hexagonal-diamond Ge, [11-20] axis strained uniaxially by +1% / rev-vdW-DF2 (remark: without LO-TO splitting) / highest optical phonon frequency at Γ 268 cm-1 [experiment: unstrained Ge (4-layer polytype, P63/mmc): highest zone-centre phonon = 299 cm⁻¹ (powder, Raman)]
cubic GeTiO3 / vdW-DF-cx (remark: without LO-TO splitting) / highest optical phonon frequency at Γ 578 cm-1
WS2 (space group P63/mmc, hexagonal) / PBE+D3(BJ) (remark: without LO-TO splitting) / highest optical phonon frequency at Γ 438 cm-1 [experiment: highest zone-centre phonon = 438 cm⁻¹ (at 300 K, by infrared reflectance, on a pressed pellet)]
RuCoTiSi6 (space group I4mm, tetragonal) / PET-OMat-S (machine-learned potential) (remark: without LO-TO splitting) / highest optical phonon frequency at Γ 404 cm-1
Ga3As2Sb (space group Imm2, orthorhombic), -3% (100) biaxial strain, out-of-plane dimension fixed / MACE-MPA-0+D3(BJ) (machine-learned potential) (remark: without LO-TO splitting) / highest optical phonon frequency at Γ 282 cm-1
2H-CuGaO2 / GGA-PBE (remark: without LO-TO splitting) / highest optical phonon frequency at Γ 717 cm-1 [experiment: CuGaO2 (rhombohedral delafossite, R-3m): highest zone-centre phonon = 729 cm⁻¹ (Raman spectroscopy)]
zinc blende InN, biaxial ε_∥ = -1.6%, (001) plane / PET-MAD-S 1.6 (machine-learned potential) (remark: without LO-TO splitting) / highest optical phonon frequency at Γ 479 cm-1 [experiment: InN (F-43m): highest zone-centre phonon = 457 cm⁻¹ (film, Raman scattering)]
Bi2Se2Te, 2D sheet / DFT-LDA (remark: without LO-TO splitting) / highest optical phonon frequency at Γ 174 cm-1